| Compound | Symmetry | System | observed | Functional | Remark | Result |
|---|---|---|---|---|---|---|
| TaB | Cmcm | - | - | PET-OMAD-S (machine-learned potential) | - | lowest zone-centre optic mode frequency (negative when imaginary) 161.9 cm-1 |
| LaCu2 | #191 | - | - | LDA (VWN) | - | density of states within about 0.2 eV of the Fermi energy 0.622 states/eV per atom; average vF 5.349 10⁵ m/s |
| Al3PAs2 | #156 | +2% (10-10) biaxial strain | - | LDA | - | effective mass of electrons 0.34 m_0 |
| Li2PdO2 | #71 | -2.25% uniaxial deformation along [010] | - | PBE | - | calculated minimum vertical band gap 1.622 eV |
| K4Cl3F | #221 | - | - | PET-OMAD-S (machine-learned potential) | doubtful: the cell and its end members may not have kept one structure | enthalpy of mixing ΔH_mix from the Fm-3m end members KCl and KF 62.11 meV/atom |
| HfVCSi | P4/mmm | on the lattice of HfZrCSi | - | PBEsol | - | net magnetization 0.13 Bohr magnetons per atom |
| ordered Ga0.75Al0.25Sb | #115 | - | - | PBEsol | - | G_VRH 30.66 GPa; Young's modulus (Voigt–Reuss–Hill average) 77.03 GPa; elastic tensor component C11 99.09 GPa; elastic tensor component C12 21.07 GPa; elastic tensor component C13 38.31 GPa |
| rock-salt strontium telluride | - | - | bulk modulus = 40 GPa (powder, high-pressure X-ray diffraction) | PBEsol | - | incompressibility 36 GPa |
| rock-salt LaP | Fm-3m | - | volume = 27.34 Å³/atom (diffraction) | LDA | - | cell volume per atom 26.2 Å^3/atom |
| rutile ruthenium(IV) oxide | - | - | volume = 10.45 Å³/atom (diffraction) | WC | - | cell volume per atom 10.4 Å^3/atom |
| Ca3NSb | Pm-3m | - | - | PBEsol | - | reciprocal of the direction-averaged inverse hole effective mass 0.137 m_0 |
| rutile zinc fluoride | #136 | at 6 GPa | ZnF2 (P42/mnm) at ambient pressure: a = 4.715, c = 3.131 Å; ZnF2 (tetragonal, P42/mnm) at ambient pressure: density = 4.84 g/cm³ | PBEsol | - | unit-cell edge length a 4.625 Å; c-axis lattice parameter 3.104 Å; mass per unit volume 5.171 g cm⁻³; average nearest-neighbor distance ⟨dNN⟩ 1.981 Å; min. F–1NN distance 1.981 Å; maximum first-shell bond length around fluorine 2.018 Å |
| antifluorite Li2Se | Fm-3m | - | - | PW91 | - | reciprocal of the direction-averaged inverse hole effective mass 0.587 m_0 |
| KTaO3 | Pm-3m | -3% uniaxial strain along [001] | unstrained KTaO3 (cubic perovskite, Pm-3m): highest zone-centre phonon = 838 cm⁻¹ (295 K, infrared reflectance) | PBEsol | without LO-TO splitting | highest Γ-point phonon frequency 644 cm-1 |
| silicon carbide | #187 | - | SiC (R3m): volume = 10.33 Å³/atom (diffraction) | PBEsol | - | cell volume per atom 8.9 Å^3/atom |
| CdZn2Sb2 | #164 | - | - | r2SCAN | - | mass per unit volume 6.704 g cm⁻³; average nearest-neighbor distance ⟨dNN⟩ 2.796 Å; unit-cell edge length a 4.321 Å; c-axis lattice parameter 7.457 Å; mean Cd-site bond distance (CN = 6) 3.081 Å |